1. cubic potassium tantalum oxide: DFT-LDA E_f -3.2 eV/atom [measured: formation enthalpy = -1408 kJ/mol (perovskite, powder, calorimetry)]